According to GGA-PBEsol, rhombohedral Ag$_2$MgC$_2$O$_6$ [R$\bar{3}$] (in the unit cell of Na$_2$MgC$_2$O$_6$) has a calculated smallest direct gap of 1.632 eV.
At the GW (G0W0@PBE) level, ScInGa2O6 [R3] shows a calculated band gap of 4.36 eV.
At the PET-OMat-S (machine-learned potential) level, tetragonal copper indium diselenide [P$\bar{4}$m2] (under biaxial strain of -1% in the (001) plane) (remark: without LO-TO splitting) shows a highest zone-center phonon of 201 cm⁻¹. In experiments on unstrained CuInSe2 (I-42d), the highest zone-centre phonon is 212 cm⁻¹ (unpolarised far-infrared reflectivity).
At the GGA-PBE level, In2ClBr [P4/mmm] (remark: doubtful) shows an electron effective mass of 0.18 electron masses.
At the GGA-PBEsol level, Mg3Cd5 [P3m1] (-3% uniaxial strain along [1-100]) shows a lattice constant a of 3.094 Å, a lattice constant c of 19.66 Å, a density of 6.302 g/cm³, a mean distance to the nearest neighbour of 3.015 Å, a shortest distance from Cd to its first shell of neighbours of 3.011 Å and a longest distance from Cd to its first shell of neighbours of 3.223 Å.
At the r2SCAN+SOC level, CoSb6Te2 [P-62m] shows a density of states at the Fermi level of 0.600 states/eV per atom.
According to r²SCAN, rhombohedral RuBi$_2$FeO$_6$ [R3] has a density of states within about 0.2 eV of the Fermi level of 0.595 states/eV per atom, a spin polarisation near the Fermi level of 2.84 % and a largest spin moment on one atom of 3.925 μB.
At the MACE-MPA-0 (machine-learned potential) level, NaPb [P4/mmm] (remark: without LO-TO splitting) shows a highest zone-center phonon of 149 cm⁻¹.
According to PET-OMAD-S (machine-learned potential), rhombohedral Mg$_5$S$_4$Se [R3m] has a formation energy of -1.37 eV per atom.
At the GGA-PBEsol level, orthorhombic HfZrTi$_2$O$_8$ [Cmm2] (ε_[100] = -1%, uniaxial) shows a lowest optical phonon at the zone centre (negative if imaginary) of -32.47 cm⁻¹.
According to Stillinger-Weber (force field), a freestanding sheet of WSSe (-1.2% in-plane biaxial strain) has an energy relative to the unstrained cell of 4.135 meV/atom and a mean in-plane stress, positive in tension of -1.908 N/m.
At the GGA-PBE level, cubic LiAg$_2$Pb [Fm$\bar{3}$m] (in the unit cell of LiAg$_2$Sn) shows a density of states within about 0.2 eV of the Fermi level of 0.239 states/eV per atom and a mean Fermi velocity of 10.70 10⁵ m/s.
According to PBE+D3(BJ), tetragonal PtPb$_2$ [I4/mmm] has a volume of 24.1 Å³ per atom.
At the GFN1-xTB (tight binding) level, hexagonal SiGe [P6$_3$/mmc] shows a bulk modulus of 104 GPa.
At the SCAN level, rhombohedral NbV$_2$MoSe$_6$ [R3] (remark: doubtful) shows a density of states within about 0.2 eV of the Fermi level of 0.289 states/eV per atom, a spin polarisation near the Fermi level of 7.24 % and a largest spin moment on one atom of 2.097 μB.
At the r2SCAN+D3(BJ) level, hexagonal TiMoS$_4$ [P$\bar{6}$m2] shows a density of 4.086 g/cm³, a mean distance to the nearest neighbour of 2.413 Å, a lattice constant a of 3.243 Å, a lattice constant c of 12.14 Å and a mean distance from the Ti site to its 6 nearest neighbours of 2.409 Å.